Computed values

Formula; Symmetry; System; Method; Result; experiment
Lu3GaO6; Cmc21, #36; -; DFT-PBE; "density 8.90 g/cm³; energy above competing phases 17 meV/atom; cohesive energy 6.48 eV/atom"; -
Li2MgO2; Fdd2; -; DFT-HSE06; calculated least direct gap 5.69 eV; -
ThFe12; Cmmm, #65; -; DFT-r2SCAN; magnetic moment 2.35 μB/atom; -
PbCuScS3; Cmcm; -; DFT-r2SCAN; "density 5.71 g/cm³; energy above competing phases -1 meV/atom; cohesive energy 4.49 eV/atom"; -
Cs2ThI3Cl3; Pmn21; -; DFT-r2SCAN; "density 4.07 g/cm³; energy above competing phases 3 meV/atom; cohesive energy 3.74 eV/atom"; -
LaMnSnO; P4/nmm, #129; -; DFT-r2SCAN; calculated band gap 0.00 eV; -
Na2NiF4; I4/mmm, #139; -; r²SCAN+rVV10; "density 3.43 g/cm³; cohesive energy 4.17 eV/atom"; -
NbVO4; P212121, #19; -; DFT-r2SCAN; "density 5.03 g/cm³; energy above competing phases 35 meV/atom; cohesive energy 6.53 eV/atom"; -
Rh8IrAg3Zn12; Cmmm; -; DFT-r2SCAN; formation energy -0.38 eV/atom; -
KCrMoF7; P21/m, #11; -; DFT-PBE; "largest atomic moment 2.28 μB; magnetisation 0.00 T"; -
Tl2HgF6; Cmmm, #65; -; DFT-r2SCAN; volume 19.5 Å³/atom; -
beta-BaZn2As2; -; share: 30; HSE06 with 30% exact exchange; band gap by HSE06 with 30% exact exchange 0.41 eV; band gap = 0.23 eV (tetragonal ThCr2Si2-type (beta), ceramic, four-probe dc conductivity)